HISS predicts that MgCu2SiSe3Te (#8) has a theoretical Eg (direct) of 2.256 eV and a mh* (harmonic average over directions) of 0.434 m_0. HSE06 predicts that the (10-10) surface of Rb2NaAs (P63/mmc) (9.3 Å film) has a theoretical Eg (direct) of 0.330 eV. N12 predicts that the (110) surface plane of CsPdBr3 (#15) (12.7 Å film) has a theoretical Eg (direct) of 0.998 eV. HSE06 predicts that the (11-20) surface of CdS (R3m) (8.2 Å film) has a theoretical Eg (direct) of 2.793 eV. In the lab, bulk CdS (P63mc) shows a band gap of 2.42 eV. PBEsol gives ordered Sc0.8Ga0.2N (#71) a theoretical Eg (direct) of 0.730 eV. TASK gives the (110) surface plane of MgAgP (#216) (6.4 Å film) a theoretical Eg (direct) of 1.062 eV. PBEsol predicts that Sr2MgSb2 (#36) has a theoretical Eg (direct) of 1.000 eV. r2SCAN predicts that the (100) surface of CsRbH2Cl4 (I422) (7.2 Å film) has a theoretical Eg (direct) of 6.126 eV. HSE06+D3 gives HfSn4SSe9 (Cm) a theoretical Eg (direct) of 1.444 eV. HSE06 predicts that a (110) thin film of GaN (about 8 Å thick) has a theoretical Eg (direct) of 0.463 eV. AM05 gives the (001) surface plane of TlTaSe3 (#62) (7.4 Å film) a theoretical Eg (direct) of 0.685 eV. HSE06 predicts that the (010) surface plane of ordered Cs0.4Li0.6At (#12) (4.8 Å film) has a theoretical Eg (direct) of 4.357 eV.